Simulation summary

rev-vdW-DF2 run on GeS2 (space group #72) finished: mean atomic volume = 25.9 A^3/atom; vs measured: GeS2 (I-42d): volume = 22.88 Å³/atom (diffraction)
derived from r2SCAN and from diffusion Monte Carlo on cohesion (with LDA's fixed nodes) run on β-B2O3 finished: cohesive energy density (CED) from diffusion quantum Monte Carlo = 0.902 eV/Å³
DFT (r2SCAN) run on Ni9Si2Sb (space group #123) finished: modulus of rigidity (G) = 102 GPa, elastic modulus (E) = 265 GPa
DFT (r2SCAN) run on double perovskite Ba2MnMoO6 (space group Fm-3m) finished: modulus of rigidity (G) = 67 GPa, elastic modulus (E) = 173 GPa